| Crystal | Space group | Case | Functional | Remark | Result | experimental value |
|---|---|---|---|---|---|---|
| tetragonal WSi2 | I4/mmm | (110) surface, 9.1 Å film | DFT-LDA | - | density of states within about 0.2 eV of the Fermi level 0.471 states/eV per atom | - |
| HInO2(1 0 0) slab | Pmn21 | t_film = 9.9 Å | HSE06@PBE | - | ionization energy 7.83 eV | - |
| TaNbS2Te2 | P-6m2 | neutral Te vacancy, 24-atom cell, from the pure elements | r²SCAN+D3(BJ)-ATM | - | formation energy 1.54 eV | - |
| MoSSe | Imm2 | freestanding sheet, 1L nanosheet | optB88-vdW | - | hole mass (harmonic mean over directions) 0.673 m_e | - |
| SrCuO2 | Cmcm | (001) surface, 4.0 Å film | DFT-LDA | - | calculated band gap 0.34 eV | SrCuO2 (Cmcm): optical gap = 1.42 eV (roughly, for light polarised along the Cu–O chains, at 300 K, by optical absorption and photoreflectance, on a single crystal) |
| B2PSb(11-20) slab | P3m1 | t_film = 3.5 Å | GGA-PBE | - | ionization energy 5.13 eV | - |
| Mg4SiGe | P4/mmm | neutral germanium vacancy (V_Ge), 24-atom supercell | PBE0 | doubtful: a missing or small moment may come from starting with too little spin, or none | net spin moment of the cell 0.000 μB; largest spin moment on one atom 0.000 μB | - |
| HfTi2N3 | P-3m1 | - | PET-MAD-S 1.6 (machine-learned potential) | - | formation energy -1.96 eV per atom | - |